When ordered Mg0.5Zn0.5Ag [#44] is calculated with r2SCAN, the interband ε_2 at 0.5 eV is 37, the interband ε_2 at 0.75 eV is 61, the interband ε_2 at 1 eV is 55, the interband ε_2 at 1.25 eV is 30, the interband ε_2 at 1.5 eV is 20 and the interband ε_2 at 2 eV is 13.
We ran r²SCAN+rVV10 on BaMgHgCl6 [#149] and found that its average electron effective mass is 0.84 m₀.
We ran r2SCAN on Fe2Al [#62] and found that its volume is 12 A^3/atom.
When TlZnGaO4 [#160] is calculated with r²SCAN shifted to the HSE06 gap, the long-wavelength limit of the optical refractive index n_∞ is 2.10, the high-frequency dielectric constant ε_∞ is 4.43, the refractive index at a wavelength of 589 nm is 2.26, the long-wavelength birefringence is 0.011, the Δn at 589 nm is 0.040 and the direct-transition absorption onset at α = 1 × 10⁴ cm⁻¹ is 2.00 eV.
We ran r²SCAN+rVV10 on KLiIn2Br8 [I-4m2] and found that its ΔH_f is -1.2 eV/atom.
When CsLaCuO3 [#12] is calculated with r²SCAN+U, the principal EFG component V_zz at the Cs site is -16.3 ×10²¹ V/m², the Cs quadrupolar asymmetry parameter η_Q is 0.29, the modulus of the cesium nuclear quadrupole coupling e²Qq/h is 1.35 MHz, the highest Cs NQR frequency is 0.287 MHz, the principal EFG component V_zz at the La site is 8.04 ×10²¹ V/m² and the La quadrupolar asymmetry parameter η_Q is 0.09.
We ran r²SCAN+rVV10 shifted to the HSE06 gap on C10H6Cl4O2P2 [P21] and found that its refractive index at 589 nm nearly normal to the bc plane is 1.85, its real part of the refractive index for E ∥ b at 589 nm is 1.93 and its refractive index at 589 nm at 4° to the c axis is 1.98.
When C22H38Cl2O8P2Pt [#2] is calculated with r²SCAN+rVV10, the ΔH_f is -0.4 eV/atom.
Experiment gives Sm9Sb5O5 (P4/n) a volume of 23.80 Å³/atom (296 K, diffraction). When Sm9Sb5O5 [#85] is calculated with r2SCAN, the volume is 24 A^3/atom.
When Fe6RhSi [#123] is calculated with r2SCAN, the rhodium site moment is 1.07 μB and the silicon site moment is -0.11 μB.
When C12H14Br2I4N2Pb [#14] is calculated with r²SCAN+rVV10, the elastic stiffness C11 is 24.6 GPa, the elastic stiffness C12 is 8.5 GPa, the elastic stiffness C13 is 9.9 GPa, the elastic stiffness C22 is 12.3 GPa, the elastic stiffness C23 is 11.5 GPa and the elastic stiffness C33 is 27.7 GPa.
We ran r²SCAN+rVV10 on V3(P2S6)2 [#5] and found that its ΔH_f is -0.7 eV/atom.